First-principles data

We ran r2SCAN on ordered Cs0.5K0.5HBr2 (I422) (remark: doubtful: two programs disagree under PBEsol; without LO-TO splitting) and found that its highest zone-center phonon is 867 cm-1.
When BiSBr (bismuth sulfobromide) (P2_1/m) (+1.6% biaxial strain in the (100) plane, other dimensions held) is calculated with r2SCAN+D3(BJ) (remark: without LO-TO splitting), the highest zone-center phonon is 272 cm-1. Experiment gives BiSBr (Pnma) a highest zone-centre phonon of 287 cm⁻¹ (at room temperature, by Raman spectroscopy, on crystals).
When the Lu-Pd-Ag compound LuPd2Ag (P4/mmm) is calculated with HSE06 (remark: without LO-TO splitting), the highest zone-center phonon is 170 cm-1.
When the Sc-Ir-Ag compound ScIrAg6 (Fm-3m) is calculated with PBEsol (remark: without LO-TO splitting), the highest zone-center phonon is 203 cm-1.
When TaNO (I4_1md) is calculated with PBEsol (remark: without LO-TO splitting), the highest zone-center phonon is 782 cm-1. In experiments on TaNO (P21/c), the highest zone-centre phonon is 835 cm⁻¹ (powder, Raman at ambient conditions).
We ran r2SCAN on ordered BaMg0.5Cd1.5Ge2 (C222) (-1% biaxial strain in the (001) plane) (remark: without LO-TO splitting) and found that its highest zone-center phonon is 246 cm-1.
When BeO (P42/mnm) (+1.2% biaxial strain in the (100) plane) is calculated with PBEsol (remark: without LO-TO splitting), the highest zone-center phonon is 950 cm-1. Experimentally, unstrained BeO (bromellite, P63mc) has a highest zone-centre phonon of 1097 cm⁻¹ (Raman).
We ran PET-OMat-S (machine-learned potential) on TiPd5Sb (P4/mmm) (remark: without LO-TO splitting) and found that its highest zone-center phonon is 226 cm-1.
When W5Ag (Cmmm) (+2% biaxial strain in the (001) plane) is calculated with HSE06 (remark: without LO-TO splitting), the highest zone-center phonon is 208 cm-1.
We ran PBEsol on CsNaZn2P2 (P-3m1) (remark: without LO-TO splitting) and found that its highest zone-center phonon is 329 cm-1.
We ran r2SCAN on PbFBr (P4/nmm) (remark: without LO-TO splitting) and found that its highest zone-center phonon is 272 cm-1.
When Cd2HfO4 (C2/m) (+1.5% biaxial strain in the (001) plane) is calculated with PBEsol (remark: without LO-TO splitting), the highest zone-center phonon is 663 cm-1.